Simulation summary

Compound & Symmetry & Method & ΔHf [eV/atom] & experiment \\
\hline
Ba-Cd-Al compound Ba2Cd3Al & Pma2 & r²SCAN+rVV10 & -0.33 & - \\
MnFeVO5 & C2/c & r²SCAN & -2.14 & - \\
Hf-Pt-Sn compound HfPtSn & F-43m & PBE & -0.96 & - \\
Li3AlF6 & Fm-3m & PBE0 & -3.20 & Li3AlF6 (rhomb): formation enthalpy = -3376.5 kJ/mol (298 K) \\
As2TeSe & P21/m & vdW-DF-cx & -0.02 & - \\
manganese oxide Mn9O10 & Cm & r²SCAN+U & -1.95 & - \\
gallium antimonate & I41md & r²SCANh & -1.81 & - \\
zinc manganese selenide ZnMn2Se4 & Fd-3m & r²SCAN & -0.77 & - \\
iron oxyfluoride & P31m & r²SCAN+rVV10 & -2.10 & - \\
calcium hexafluoroplumbate & Cmcm & HSE06 & -2.75 & - \\
bismuth palladium oxide BiPd3O6 & Cmmm & r²SCAN+rVV10 & -0.76 & - \\
calcium technetium ruthenium silicide Ca3Tc4Ru2Si6 & I4/mmm & r²SCAN & -0.58 & - \\
lanthanum magnesium zinc nitride LaMg2ZnN3 & P63/mmc & r²SCAN & -0.86 & - \\
(C4H6O2)(Br2) & P21/c & r²SCAN+D4 & -0.30 & - \\
LiTeO2Br & P21/m & r²SCAN+rVV10 & -1.38 & - \\
Pd2Ga & Pnma & r²SCAN & -0.65 & formation enthalpy = -193 kJ/mol (give or take 0.021, by high-temperature direct synthesis calorimetry) \\